Simulation summary

Compound & Space group & System & experimental value & Functional & Remark & Computed smallest direct gap [eV] \\
\hline
GaInN2 & P3m1 & - & In0.5Ga0.5N (alloy, wurtzite, P63mc): band gap = 1.75 eV (film, 295 K, optical absorption) & GW (G0W0 from LDA) & - & 0.997 \\
wurtzite InP & P63mc & - & InP (P63mc): band gap = 1.42 eV (nanostructure, 300 K, photoluminescence) & revPBE & - & 0.457 \\
WMoS2Te2 & P-6m2 & - & - & HSE & - & 0.596 \\
cubic TiO2 & Fm-3m & at p = 6 GPa & TiO2 (anatase, I41/amd) at ambient pressure: smallest direct gap = 3.5 eV & GGA-PBEsol & - & 1.824 \\
PbSiC2 & P3m1 & biaxially strained by -2% in the (0001) plane & - & GGA-PBEsol & - & 0.591 \\
CsPbClI2 & Pmmm & at 1 GPa & - & HSE & - & 3.120 \\
As2S3 & C2/m & cell parameters taken from As2Se3 & unstrained As2S3 (phase not stated): smallest direct gap = 2.9 eV (single crystal, optical absorption and reflectivity) & GW (G0W0 from PBE) & - & 1.323 \\
Ag2ClBr & P4/mmm & - & - & GGA-PBE & doubtful: the gap is so narrow that the bands may be crossed or inverted & 0.239 \\